Calculated properties

With r²SCAN, we obtain for Au$_2$HgSiS$_3$Se (Cm, monoclinic) an average volume per atom of 24 Å3/atom.

When Ti3Au (Pm-3m) is measured, the volume is 17.83 Å³/atom (diffraction). With r²SCAN, we obtain for Ti$_3$Au (P4/mmm, tetragonal) an average volume per atom of 17 Å3/atom.

With r²SCAN, we obtain for Ag$_3$UO$_4$ (I4/mmm, tetragonal) an average volume per atom of 15 Å3/atom.

Calculations on Sc$_4$In$_3$N$_7$ (R3m, rhombohedral) with PET-OMat-S (machine-learned potential) yield an average volume per atom of 12 Å3/atom.

Calculations on Sb$_4$Te$_3$ (R$\bar{3}$m, rhombohedral) (P = 1.5 GPa) with r2SCAN+D3(BJ) yield an average volume per atom of 31 Å3/atom.

Calculations on Al$_3$Ge (Pm$\bar{3}$m, cubic) with LDA yield an average volume per atom of 16 Å3/atom.

Calculations on Ca5MgSSe5 (Cm) with PET-OMat-S+D3(BJ) (machine-learned potential) yield an average volume per atom of 24 Å3/atom.

With r2SCAN+SOC, we obtain for Zr$_2$N (P4$_2$/mnm, tetragonal) an average volume per atom of 16 Å3/atom.

Calculations on AgAl$_3$As$_2$Te$_2$ (P$\bar{4}$m2, tetragonal) with PET-MAD-S 1.6 (machine-learned potential) yield an average volume per atom of 27 Å3/atom.

As measured, unstrained Pd3Sn (Pm-3m) has a volume of 15.71 Å³/atom (diffraction). With SG4, we obtain for Cu3Au-type Pd$_3$Sn (-1.5% (111) biaxial strain) an average volume per atom of 15 Å3/atom.

With r2SCAN+D3(BJ), we obtain for Na3AgI3Br (Pm-3m) an average volume per atom of 30 Å3/atom.

Calculations on niobium subcarbide (Pnnm, orthorhombic) with optB88-vdW yield an average volume per atom of 14 Å3/atom.